DFT (PBEsol) gives V₂MgO₆ [C2/m] a lattice constant a of 9.870 Å, a lattice constant b of 3.461 Å, a lattice constant c of 7.000 Å and a β of the conventional cell of 98.10 °. Experiment gives V2MgO6 (C2/m) a = 9.296, b = 3.5, c = 6.741 Å (monoclinic brannerite-type, powder XRD, on the paper's own axes).

DFT (r2SCAN) predicts that Zr₃HfS₈ [C222] has a lattice constant a of 7.163 Å, a lattice constant b of 11.17 Å, a lattice constant c of 7.163 Å, a density of 4.105 g/cm³, a mean distance to the nearest neighbour of 2.530 Å and a mean distance from S to its 3 nearest neighbours of 2.542 Å.